A Ti_Zr center in ZrNbRu2 in P4/mmm, tetragonal (1 in 8) was studied in BEEF-vdW, where its density of states within about 0.4 eV of the Fermi level equals 1.005 states/eV per atom.

Within HISS, an As_Ta center in 2H-tantalum disulfide (1 in 8) (remark: doubtful: the cells may differ in a second way, such as a distortion that only some of them made, so their differences needn't come from the stated change) is found to have a density of states within about 0.4 eV of the Fermi level of 0.286 states/eV per atom.

Within r2SCAN+D3(BJ), a neutral Se_W center (site 2 of 2) in TaW2MoSe8 in Cm, monoclinic (24-atom cell) is found to have a density of states within about 0.4 eV of the Fermi level of 0.204 states/eV per atom.

A Zn_Mg center in CaMg2Co9 in C2/m, monoclinic (1 in 6) was studied in GGA-PBEsol, where its density of states within about 0.4 eV of the Fermi level equals 1.189 states/eV per atom, its spin polarisation near the Fermi level equals -64.82 %, its net spin moment of the cell equals 39.85 μB and its largest spin moment on one atom equals 1.687 μB.

Within r²SCAN, La2Pd3AgP4 in C222, orthorhombic is found to have a density of states within about 0.4 eV of the Fermi level of 0.322 states/eV per atom.

Within r²SCAN, Au6Ag2Ge in Cmmm (remark: doubtful: the cell's symmetry or starting geometry may have kept it from a lower structure) is found to have a density of states within about 0.4 eV of the Fermi level of 0.324 states/eV per atom.

A Pt_Cu center in Au2CuIn2Sn in P-4m2, tetragonal (1 in 4) was studied in r2SCAN+SOC, where its density of states within about 0.4 eV of the Fermi level equals 0.376 states/eV per atom.

A neutral Vac_Ir center (site 3 of 4) in Sr3YIr8 in Cm, monoclinic (36-atom cell) was studied in GGA-PBEsol, where its density of states within about 0.4 eV of the Fermi level equals 0.812 states/eV per atom.

Au substituting for Co (next to 5 Hf and 2 Zr) in Hf3ZrCo2 in Pmc21 (1 in 8) was studied in HSE, where its density of states within about 0.4 eV of the Fermi level equals 0.499 states/eV per atom.

Within r²SCAN, a neutral Vac_Cu center (10-fold site) in MgCuAs in P3m1, trigonal (54-atom cell) (remark: doubtful: the average over energy may be far from the value at the Fermi level itself, and can even change the other way) is found to have a density of states within about 0.4 eV of the Fermi level of 0.068 states/eV per atom.

Within MS2, CaF2-type nickel disilicide is found to have a density of states within about 0.4 eV of the Fermi level of 0.293 states/eV per atom.

B2 iron monoaluminide was studied in r²SCAN, where its density of states within about 0.4 eV of the Fermi level equals 1.034 states/eV per atom, its spin polarisation near the Fermi level equals -79.14 % and its largest spin moment on one atom equals 0.875 μB. As measured, FeAl (Pm-3m) has an ordered moment of 0 μB (for Fe).

Within r2SCAN+SOC, a neutral Vac_Al center (next to 4 Al, 2 Ir and 8 Sc) in Sc4IrAl3 in Pmmm, orthorhombic (32-atom cell) is found to have a density of states within about 0.4 eV of the Fermi level of 0.418 states/eV per atom.

Bi substituting for Y in YZrHCl in R3m (1 in 7) was studied in LDA, where its density of states within about 0.4 eV of the Fermi level equals 0.669 states/eV per atom.

Within HSE, a neutral Y vacancy in Y2Pt3ZnGa4 in P-4m2 (30-atom cell) is found to have a density of states within about 0.4 eV of the Fermi level of 0.424 states/eV per atom.

A neutral Vac_Y center in YFe2O4 in C2/m, monoclinic (28-atom cell) was studied in GGA-PBEsol, where its density of states within about 0.4 eV of the Fermi level equals 0.505 states/eV per atom, its spin polarisation near the Fermi level equals 6.41 %, its net spin moment of the cell equals 0.235 μB and its largest spin moment on one atom equals 3.400 μB.